DFT results

cubic strontium germanate | DFT (r2SCAN) | crystal cohesive energy: 5.25 eV per atom
barium manganite (No. 186), on the r2SCAN+U structure | r2SCANh | theoretical band-gap energy: 3.6 eV
LiMgPO4 (Pnma) | revPBE | cell parameter a: 10.365 Å | unit cell dimension b: 6.039 Å | lattice parameter c: 4.784 Å [lab value: a = 10.147, b = 5.909, c = 4.692 Å (diffraction, on the paper's own axes)]
D023 zirconium trialuminide | RPBE | cell parameter a: 4.041 Å | lattice parameter c: 17.438 Å [lab value: a = 4.01, c = 17.29 Å (ZrAl3 type (D0_23))]
VOCl (Pmmn) | revPBE+D3 | theoretical band-gap energy: 0.0 eV [lab value: band gap 2.0 eV (bulk)]
hexagonal tungsten carbide (No. 187) | revPBE | second-order elastic constant C33: 926 GPa | second-order elastic constant C44: 294 GPa | second-order elastic constant C66: 231 GPa [lab value: C33 972 GPa (single crystal, ultrasonic pulse-echo), C44 328 GPa (single crystal)]
ceria (cerium dioxide) (No. 225) | PBE0 | formation energy from the elements: -3.5 eV per atom [lab value: formation enthalpy -1091 kJ/mol, or -3.769 eV/atom]
kesterite copper zinc germanium sulfide | r2SCANh | cell parameter a: 5.312 Å | lattice parameter c: 10.509 Å [lab value: a = 5.342, c = 10.51 Å (X-ray diffraction)]
potassium borohydride (No. 137) | optB88-vdW | mean atomic volume: 12 Å³/atom [lab value: volume 12.01 Å³/atom (diffraction)]
WNa3O4Cl (No. 129) | optB86b-vdW | formation energy from the elements: -2.2 eV per atom
TiCu2Rb2S4 (No. 132) | revPBE+D3 | formation energy from the elements: -1.0 eV per atom
ThSi2-type barium digermanide | LAK | cell parameter a: 4.856 Å | lattice parameter c: 15.035 Å [lab value: a = 4.755, c = 14.73 Å (alpha-ThSi2 type, high-pressure phase, X-ray diffraction)]